Simulation summary

rhombohedral La₂FeAlO₆ (R-3, no. 148) by DFT-PBE -> theoretical density 6.625 g/cc, ⟨dNN⟩ 2.032 Å, cell parameter a 5.488 Å, unit cell dimension c 13.17 Å, average Fe-site bond length (6 nearest neighbors) 1.978 Å
θ-Al2O3 (C2/m) by PET-OMat-S+D3(BJ) (machine-learned potential) (remark: without LO-TO splitting) -> highest optical phonon frequency at Γ 827 cm-1 [lab value: Al2O3 (corundum, R-3c): highest zone-centre phonon 751 cm⁻¹ (ceramic, Raman backscattering)]
t-ZrO₂, ε_biax = +2% in the (110) plane by GW (G0W0@PBE) -> calculated direct gap Eg,dir 5.496 eV [lab value: ZrO2 (tetragonal, P42/nmc): smallest direct gap 5.87 eV (film, nanostructure, 5 nm layers in Al2O3 nanolaminate, Al2O3 absorption subtracted, optical transmission and reflection)]
ZnIn2Te4, sheet by DFT-PBEsol -> ⟨dNN⟩ 2.745 Å, thickness t measured between outermost atomic centres 10.83 Å, cell parameter a 4.320 Å, average first-shell bond length around the Te site 2.777 Å
orthorhombic MgGePb₂N₄ (Fmm2, no. 42) by DFT-r2SCAN -> DOS within ~0.4 eV of EF 0.310 states/eV per atom
cubic BaSrMn₂O₆ (Fm-3m, no. 225) by DFT-r2SCAN (remark: not the ground state) -> highest spin moment of any atom 2.763 μ_B
rhombohedral GaAlPSb (R3m, no. 160), ε_biax = -3% in the (10-10) plane by PET-OMat-S (machine-learned potential) -> energy relative to the unstrained structure 18.36 meV/atom, ⟨σ∥⟩ (tension positive) -3.965 GPa
Sr2PbO4-type Cd₂SnO₄ by MACE-MPA-0 (machine-learned potential) -> cell volume per atom 13.2 Å³/atom [lab value: volume 12.51 Å³/atom (diffraction)]
Cd6SeTe5 (Cm) by DFT-PBEsol -> bulk modulus B 43 GPa
Cr3PtN (Pm-3m), +3.6% biaxial strain in the (111) plane by rSCAN -> net magnetic moment μ 1.60 Bohr magnetons per atom
hexagonal GaCN₂ (P6₃/mmc, no. 194) by optB88-vdW (remark: doubtful) -> DOS within ~0.2 eV of EF 0.154 states/eV per atom
hexagonal Li₂PbSi (P6₃/mmc, no. 194), at 0.5 gigapascals by LAK (remark: doubtful) -> DOS within ~0.2 eV of EF 0.354 states/eV per atom
AlN, [0001] axis strained by +2%, remaining dimensions unchanged by DFT-PBE -> lowest optical-branch frequency at the BZ center (negative for an imaginary mode) 233.7 cm-1
trigonal WNb₃Se₇Te (P3m1, no. 156), ε_biax = -0.75% in the (0001) plane by r2SCAN+D3(BJ) (remark: doubtful) -> DOS within ~0.4 eV of EF 0.557 states/eV per atom
CsCeO2 (P4/mmm), -1% uniaxial strain along [001] by PET-OMat-S (machine-learned potential) -> energy relative to the unstrained structure 0.042 meV/atom, applied uniaxial stress (σ > 0 for tension) -0.106 GPa
tetragonal Sn₂GeSiO₈ (I-4, no. 82), ε_biax = -0.75% in the (100) plane by PET-OMat-S (machine-learned potential) -> energy relative to the unstrained structure 0.821 meV/atom, ⟨σ∥⟩ (tension positive) -1.729 GPa
Cs2SnGeCl6 (P4/mmm) by HSE06@PBE -> calculated energy band gap 0.71 eV
monoclinic Ge₂Sb₂Te₅ (Cm, no. 8), uniaxial strain ε = +1.2% along [001] by PET-OMat-S (machine-learned potential) -> cell volume per atom 32.5 Å³/atom
MnFe2Ni3 (P2/m) by DFT-PBEsol (remark: doubtful: it includes the strain energy of another functional's geometry) -> ΔEf 0.02 eV atom⁻¹
Na2MnAlF7 (Imma) by PBE+U -> calculated band gap on the k-point mesh, which may exceed the true gap (0 if below 0.1 eV) 3.89 eV
Na3InF6 (Fm-3m) by DFT (LDA) -> CBM effective mass 0.55 m₀
BaMn2Sb2 (I4/mmm) by DFT-PBEsol -> cell parameter a 4.300 Å, unit cell dimension c 13.68 Å, theoretical density 6.441 g/cc, ⟨dNN⟩ 2.836 Å [lab value: a = 4.397, c = 14.33 Å (tetragonal ThCr2Si2-type, single crystal, 300 K, single-crystal XRD)]
PdNi3Ge4 (Pm) by PET-OMat-S (machine-learned potential) (remark: without LO-TO splitting) -> highest optical phonon frequency at Γ 263 cm-1
trigonal Sb₃Al₃PAs₅ (P3m1, no. 156) by DFT-PBE -> theoretical density 4.083 g/cc, ⟨dNN⟩ 2.537 Å, cell parameter a 4.004 Å, unit cell dimension c 24.95 Å, average Sb-site bond length (4 nearest neighbors) 2.930 Å